Formula	Space group	observed	Theory	Volume [Å³ per atom]
Hf2NbTe2	I4/mmm	-	vdW-DF3-opt2	23.6
cubic Li3Bi	Fm-3m	-	DFT (r2SCAN)	18.8
YZnAsO	P4/nmm	-	r²SCAN+rVV10	17.0
Pt3Ge	I4/mcm	-	DFT (r2SCAN)	15.3
FeS2Cl5	P1	-	DFT (r2SCAN)	33.2
HfGe	Pnma	-	DFT (r2SCAN)	18.1
Mg2C3	C2/m	-	DFT (r2SCAN)	10.8
sarcopside-type Ni3(PO4)2	P2_1/c	volume = 10.65 Å³/atom (diffraction)	r²SCAN+U+rVV10	10.5
SrAsF5	Pbcm	-	DFT (r2SCAN)	14.8
MnPt	P4/mmm	volume = 14.66 Å³/atom (diffraction)	DFT (r2SCAN)	14.7
Ni5Zn3	Cmmm	-	DFT (r2SCAN)	11.3
Ni2MnTe3	P63/mmc	-	DFT (r2SCAN)	20.7